Formula	Space group	System	Method	Remark	Result	observed
indium gallium aluminum nitride InGa2Al9N12	P31m, trigonal	-	GGA-PBE	-	calculated band gap 2.78 eV	-
Pt2Mo-type VNi2	Immm	(001) surface, 14.8 Å film	DFT-LDA	-	work function 5.26 eV	-
(010)-oriented intermetallic TiPtNiAl3 surface	Amm2, orthorhombic	3.9 Å film	GGA-PBE	-	density of states within about 0.2 eV of the Fermi level 0.750 states/eV per atom	-
TiOBr	Pmmn, orthorhombic	-	rev-vdW-DF2	-	formation energy -2.39 eV per atom	-
(001)-oriented intermetallic PtPb4 surface	Ccce, orthorhombic	6.7 Å film	GGA-PBEsol	-	work function 3.83 eV	-
Mg2Ag	I4/mmm	-	PBE+D2	-	density of states within about 0.2 eV of the Fermi level 0.264 states/eV per atom; mean Fermi velocity 11.79 10⁵ m/s	-
MoReS2Te2	Imm2, orthorhombic	point defect P_S (next to 1 Mo and 2 Re), 25% P	rSCAN	-	density of states within about 0.4 eV of the Fermi level 0.508 states/eV per atom	-
(110)-oriented chalcopyrite CuInSe2 surface	I-42d, tetragonal	4.2 Å film	GGA-PBEsol	-	ionization potential 5.35 eV	CuInSe2 (I-42d): ionisation energy 5.65 eV (single crystal, (011) face, photoelectron spectroscopy)
(100)-oriented Sc4O3Se2S surface	C2, monoclinic	17.5 Å film	GGA-PBE	doubtful: the cells may differ in a second way, such as a distortion that only some of them made, so their differences needn't come from the stated change	surface energy -0.33 J/m²	-
(010)-oriented ordered PdGe0.5Si0.5 surface	Pmc2_1, orthorhombic	18.5 Å film	GGA-PBEsol	-	work function 4.37 eV	-
Cd3Hg2S3Se2	R3m	(11-20) surface, 6.4 Å film	GGA-PBE	-	surface energy 0.27 J/m²	-
Pt3Se5S	R3	sheet, 3 layers	PBE+D3(BJ)	doubtful	work function 4.92 eV	-
Lu2S3	R-3c	-	r²SCAN	-	formation energy -2.32 eV per atom	-
VSn2S3Se3	Cm, monoclinic	-	PBE+D3(BJ)	-	mean spacing of the layers 5.664 Å	-
platinum palladium germanide PtPdGe2	Pmc2_1, orthorhombic	(010) slab, 6.1 Å film	GGA-PBEsol	-	work function 4.92 eV	-
intermetallic La3Al11	Immm, orthorhombic	point defect Hf_La (site 1 of 2), 11.1% Hf	r²SCAN	-	lattice constant a 4.456 Å; lattice constant b 9.939 Å; lattice constant c 12.96 Å; mean distance from the doped site to its 16 nearest neighbours 3.348 Å; change in volume per atom -2.092 %	-
SnGe3	R3m	(11-20) surface, 6.3 Å film, hydrogen-capped	PBE+D3	-	electron affinity 3.63 eV	-
MoSeTe	R3m	sheet, 3 layers	r²SCAN	doubtful	ionization potential 3.49 eV	-
GeSe2	P-3m1	-	optB88-vdW	-	volume 23.9 Å³ per atom	-
WS2	P63/mmc	-	MS2	doubtful: it includes the strain energy of another functional's geometry	formation energy -0.84 eV per atom	formation enthalpy -62 kcal/mol (298 K)
SnHfGe2	R3m	(11-20) surface, 4.3 Å film	GGA-PBEsol	doubtful: the cells may differ in a second way, such as a distortion that only some of them made, so their differences needn't come from the stated change	work function 3.67 eV	-
In3AsSb2	P3m1, trigonal	neutral point defect V_In (next to 3 As and 1 Sb), 24-atom cell	GGA-PBEsol	doubtful	density of states within about 0.4 eV of the Fermi level 0.381 states/eV per atom	-
Al2SeS	-	P substituting for Se in a sheet, 1 in 9	HSE	-	ionization potential 6.20 eV	-
NbSSe	P3m1, trigonal	two-dimensional crystal, 1 layer	PBE+D3(BJ)	doubtful	work function 4.81 eV	-